Computed values

Compound; Symmetry; System; Theory; Remark; Result; measured
Sr₂RhFeSn₂; P-4m2; -; SevenNet-0 (machine-learned potential); not the ground state; heat of formation -0.40 eV atom⁻¹; -
Au₂SnP₂; P-3m1; -; r²SCAN; -; "calculated density 9.740 g/cc; avg. NN distance rNN 2.596 Å; lattice parameter a 3.946 Å; mean distance between the gold site and the 7 closest atoms 2.727 Å"; -
PtPd2Te3Se3; P3m1; -; MACE-MPA-0 (machine-learned potential); -; volume 23.3 Å^3/atom; -
4Hc-tantalum diselenide; -; -; vdW-DF2; -; volume 25.1 Å^3/atom; volume 21.75 Å³/atom (diffraction)
SiSb; R3m; -; r2SCAN+rVV10; -; bulk modulus B0 30 GPa; -
CsCuSe; P63/mmc; on the lattice of TlCuSe; PET-OMAD-S (machine-learned potential); -; "polycrystalline shear modulus in the Voigt-Reuss-Hill approximation 39.18 GPa; E_VRH 100.7 GPa; stiffness matrix element C11 137.2 GPa; stiffness matrix element C12 53.66 GPa; stiffness matrix element C13 52.41 GPa; stiffness matrix element C33 114.6 GPa"; -
LuTaSe₄; P2/c; -; r²SCAN; -; "energy at which optical absorption first reaches 10 per micrometre 1.481 eV; R(589 nm) 39.11 %; RI at 589 nm 3.669; k (589 nm) 1.518; RI at 193 nm 1.807; k (193 nm) 1.930"; -
tetragonal spinel ZnV₂O₄; -; pressurized to 6 GPa; BEEF-vdW; -; magnetic moment 0.00 μB/atom; -
Sc₄PtNi₂Ga; R-3m; -; r²SCAN; -; "stiffness matrix element C33 187.2 GPa; stiffness matrix element C44 41.95 GPa; Voigt-Reuss-Hill Poisson ratio ν_VRH 0.323; polycrystalline longitudinal elastic wave velocity vl 5.083 km/s; vt (polycrystal) 2.602 km/s; θD^el 337.8 K"; -
MnPt₆In; P4/mmm; -; GGA-PBEsol; -; "calculated density 18.30 g/cc; avg. NN distance rNN 2.738 Å; lattice parameter a 3.931 Å; lattice constant c 7.870 Å; mean distance between the platinum site and the 12 closest atoms 2.781 Å"; -
TiSi₂O₆; C2; +1.8% [001]/[010] shear strain; MACE-MPA-0 (machine-learned potential); -; "energy difference ΔE with respect to the unstrained lattice 0.423 meV atom⁻¹; stress in shear 0.492 GPa"; -
Sr2HfNiO6; P4/mmm; -2.25% biaxial strain in the (110) plane, other dimensions held; HSE; -; highest spin magnetic moment among all atomic sites 0.889 Bohr magnetons; -
C7H7BrN2S; P-1; at 3 GPa; PET-OMat-S+D3(BJ) (machine-learned potential); -; volume 9.9 Å^3/atom; C7H7BrN2S (P-1) at ambient pressure: volume 11.90 Å³/atom (100 K, diffraction)
BaWN₃; C2/m; -; LDA; -; calculated min. direct gap 1.149 eV; -
Hf₂TiW₃C₂; P3m1; (0001) plane strained biaxially by +2.25%, remaining dimensions unchanged; vdW-DF-cx; -; calculated E_gap 0.00 eV; -
Ag₂HgSiSe₂Te₂; Pm; -; r²SCAN; doubtful: the gap is so narrow that the bands may be crossed or inverted; calculated E_gap 0.09 eV; -
ZnIn2GeO6; R3; -; GGA-PBEsol; -; heat of formation -1.65 eV atom⁻¹; -
Hf₂Co₆C; Fm-3m; in the ferromagnetic phase; GGA-PBEsol; -; heat of formation -0.44 eV atom⁻¹; -
W₃Pb; Pm-3n; under biaxial strain of +1% in the (111) plane; EAM (force field); -; "energy difference ΔE with respect to the unstrained lattice 4.346 meV atom⁻¹; mean biaxial stress (tension positive) 3.584 GPa"; -
ordered Mg₀.₄Zn₀.₆Se₀.₂S₀.₂Te₀.₆; C222₁; -; TPSSh; -; calculated min. direct gap 2.399 eV; -
kesterite-type Cu₂ZnGeTe₄; -; -; HSE12; -; calculated min. direct gap 1.005 eV; -
Cu₃AsS₄; P-43m; under biaxial strain of -2% in the (111) plane; PET-MAD-S 1.6 (machine-learned potential); -; volume 17.8 Å^3/atom; unstrained Cu3AsS4 (Pmn21): volume 18.27 Å³/atom (diffraction)
Nb₅WCo₄; P4/mmm; ε_[001] = +0.75%, uniaxial; r²SCAN; -; "density of states within about 0.2 eV of the Fermi energy 1.077 states/eV per atom; energy difference ΔE with respect to the unstrained lattice 0.767 meV atom⁻¹; σ (uniaxial, tension positive) 1.867 GPa"; -
NbMo; C2/m; -; optPBE-vdW; -; volume 16.9 Å^3/atom; -
FeCo₃Al₂; P4/mmm; ε_[001] = +0.5%, uniaxial; r²SCAN; -; "density of states within about 0.2 eV of the Fermi energy 0.258 states/eV per atom; highest spin magnetic moment among all atomic sites 3.124 Bohr magnetons"; -
Sn2VMo2Se10; P-3m1; -; TM; -; "density of states within about 0.4 eV of the Fermi energy 0.538 states/eV per atom; spin polarization near the Fermi level 27.34 %; highest spin magnetic moment among all atomic sites 1.416 Bohr magnetons"; -
LaPd₃Ge; Imma; -; r2SCAN+rVV10; -; volume 19.7 Å^3/atom; -
HfMn₃Ga₈; P3m1; pressurized to 6 GPa; TM; -; magnetic moment 0.83 μB/atom; -
Co₄Cu₃; R-3m; -; PBEsol+DMFT; -; "largest long-lived d-shell local moment in the paramagnetic state 0.766 Bohr magnetons; maximum equal-time d-shell moment 1.597 Bohr magnetons; quasiparticle mass enhancement 2.134"; -
Ti₃VNi₄; P4/mmm; -; GGA-PBEsol; -; density of states within about 0.2 eV of the Fermi energy 1.350 states/eV per atom; -
Sc₄Pt₂PdLi; R-3m; -; GGA-PBEsol; -; density of states within about 0.2 eV of the Fermi energy 0.813 states/eV per atom; -
Ca₂TaPbO₆; R3; -; GGA-PBEsol; -; calculated E_gap 0.00 eV; -